Calculated properties

A 2D slab of rhombohedral indium monoselenide in R3m (3 ML) was studied in HSE06@PBE, where its E_vac − E_CBM equals 4.44 eV. Experiment gives InSe (layered, R3m) an electron affinity of 4.45 eV (few layers).